Calculated properties

Q: What does r2SCAN+rVV10 give for CaTh2N3F (Cmcm)?
A: The mean atomic volume is 17.1 A^3/atom.

Q: What does r²SCAN give for BiInO3 (I4/m)?
A: The mean atomic volume is 17.3 A^3/atom.
When BiInO3 (Pna21) is measured, the volume is 13.99 Å³/atom (diffraction).

Q: What does HSE06+D3 give for CuInTe2 (I-42d)?
A: The mean atomic volume is 29.0 A^3/atom.
As measured, CuInTe2 (I-42d) has a volume of 29.33 Å³/atom (diffraction).

Task: estimate the r²SCAN result for NaTi6O12 (C2/m).
Answer: mean atomic volume 12.0 A^3/atom

Task: estimate the r2SCAN+rVV10 result for Sb6As8Te21 (P31c).
Answer: mean atomic volume 31.7 A^3/atom

Q: What does r²SCAN give for AlAsO4 (P2_1/c)?
A: The mean atomic volume is 11.4 A^3/atom.
Measurements on AlAsO4 (P3121) find a volume of 13.68 Å³/atom (diffraction).

Q: What does r²SCAN give for ZrPd3 (P6_3/mmc)?
A: The mean atomic volume is 16.0 A^3/atom.

Q: What does r2SCAN+rVV10 give for BiTcO5 (P-1)?
A: The mean atomic volume is 17.1 A^3/atom.